| crystal | symmetry | method | ΔHf [eV atom⁻¹] | observed |
|---|---|---|---|---|
| YNiPt₄ | #187 | r2SCAN | -0.67 | - |
| Li3IBr2 | Cmc21 | r2SCAN | -1.62 | - |
| AgHg₂AsBr₂ | #122 | r²SCAN+rVV10 | -0.30 | - |
| Cd₇Sb₂ | #166 | r²SCAN+rVV10 | 0.12 | - |
| HoCoPd₆ | #225 | r2SCAN | -0.42 | - |
| silver chromium diselenide | #160 | r2SCAN | -0.58 | - |
| Mg₃Br₅F | #157 | r2SCAN | -2.00 | - |
| SiO2 | Cc | r²SCAN+rVV10 | -3.03 | formation enthalpy = -907.4 kJ/mol (298.15 K, assessed thermochemical data) |
| KZnH₃ | #160 | r2SCAN | -0.13 | - |
| platinum(II) iodide | #58 | r²SCAN+D4 | -0.15 | PtI2 (phase not stated): formation enthalpy = -17 kJ/mol (298.15 K) |
| Sc₂Zr₁₂Ni₁₀Cu₄₁ | #174 | r2SCAN | -0.22 | - |
| PdPo₃Te₂ | #164 | r2SCAN | -0.12 | - |
| K₂Sc₂Se₃S | #6 | r²SCAN+rVV10 | -1.93 | - |
| CsRbAu | #12 | r2SCAN | -0.24 | - |
| Na3LiTi2O6 | C2/c | HSE06 | -2.58 | - |
| Zn₁₄As₂S₁₇ | #8 | r²SCAN+rVV10 | -0.82 | - |
| TaWAl₆ | #123 | LDA | -0.23 | - |
| Pb₂HgO₂F₂ | #12 | rev-vdW-DF2 | -1.47 | - |
| Nd₂W₂O₇(TeO₃)₂ | #2 | r2SCAN | -2.41 | - |
| potassium difluoroiodate | #29 | r²SCAN+rVV10 | -1.58 | formation enthalpy = -1.514 eV/atom (single crystal, 298 K) |
| CuScTe₂ | #10 | HSE06+D3 | -0.94 | - |
| KNaTe | #62 | r²SCAN+rVV10 | -1.21 | - |
| K₂InBrCl₂ | #71 | optB86b-vdW | -1.65 | - |
| SrYbNi2P2 | P63/mmc | r2SCAN | -1.06 | - |
| NaAg2BiCl6 | R-3 | r²SCAN+rVV10 | -1.17 | - |
| KNb3S6 | P6322 | r2SCAN | -1.40 | - |
| Ag₂SbTe₃ | #164 | r²SCAN+rVV10 | -0.07 | - |
| V2Pd | Fmmm | r2SCAN | -0.16 | - |
| NaMg3In4 | P4/mmm | r2SCAN | -0.16 | - |
| Nb₂PH₂ | #164 | r2SCAN | -0.41 | - |
| Cs₂SnAs₂ | #72 | r2SCAN | -0.58 | - |
| La2Lu3Pd2Ag2 | I4/mmm | r2SCAN | -0.52 | - |